First-principles data

formula; symmetry; case; experiment; functional; remark; result
SbLaO3; R3m, no. 160; -; -; GGA-PBEsol; -; bulk modulus 51 GPa
Sc2VC2; C2/c, no. 15; -; -; GGA-PBEsol; -; "lowest optical phonon at the zone centre (negative if imaginary) 143.6 cm⁻¹; electron-phonon coupling constant λ 0.259; electrons' mean free path at 300 K 5.614 nm"
MgZnSSe; R3m, no. 160; pressure: 0.5 GPa; -; r2SCAN meta-GGA; -; computed band gap 2.23 eV
AlSiTe; R-3m; +4.5% shear strain between [1-100] and [0001]; -; r2SCANh; -; computed band gap 1.43 eV
chalcopyrite lithium indium telluride; -; biaxially strained by +1.6% in the (110) plane; -; GGA-PBEsol; -; "lowest optical phonon at the zone centre (negative if imaginary) 39.70 cm⁻¹; mean electronic relative permittivity 7.353; long-wavelength refractive index (mean over directions) 2.712"
Rb3KI4; Cmmm, no. 65; biaxially strained by -2% in the (001) plane; -; r2SCAN meta-GGA; -; "lattice constant a 10.16 Å; lattice constant b 14.36 Å; lattice constant c 5.265 Å; density 3.472 g/cm³; mean distance to the nearest neighbour 3.575 Å; shortest distance from K to its first shell of neighbours 3.529 Å"
hexagonal delafossite ScCuO2; -; -; -; optB88-vdW; -; formation energy -2.69 eV per atom
NbCo3Al2; P4/mmm, no. 123; -; -; HSE06 hybrid DFT; -; formation energy -0.24 eV per atom
GaBNAs; P-6m2, no. 187; biaxially strained by -3% in the (0001) plane; -; rev-vdW-DF2; -; "energy relative to the unstrained cell 50.49 meV/atom; mean in-plane stress, positive in tension -17.79 GPa"
GaAl3PSb3; Cm; -; -; r2SCAN meta-GGA; without LO-TO splitting; highest zone-center phonon 405 cm⁻¹
LaCr2Si2C; P4/mmm, no. 123; -0.5% uniaxial deformation along [001]; unstrained LaCr2Si2C (P4/mmm): a = 4.063, c = 5.43 Å (polycrystal, powder XRD); r2SCAN meta-GGA; -; "lattice constant a 4.004 Å; lattice constant c 5.406 Å; density 5.960 g/cm³; mean distance to the nearest neighbour 2.267 Å; shortest distance from Si to its first shell of neighbours 2.448 Å; longest distance from Si to its first shell of neighbours 3.162 Å"
CdHg4S3Te2; R3m, no. 160; -; -; B3PW91; -; computed band gap 0.00 eV
Ta2C (tantalum hemicarbide); Fd-3m, no. 227; -; -; GGA-PBEsol; -; density of states within about 0.4 eV of the Fermi level 0.657 states/eV per atom
cubic CaGeO3 perovskite; Pm-3m; -; -; GGA-PBEsol; -; lowest optical phonon at the zone centre (negative if imaginary) 110.2 cm⁻¹
antimonselite (antimony(III) selenide); -; -; volume 27.09 Å³/atom (diffraction); r2SCAN+rVV10; -; volume 27.8 Å³ per atom
Sb3GaN2As2; Cmm2; on the lattice of In3GaN2As2; -; HSE06 hybrid DFT; -; computed band gap 0.00 eV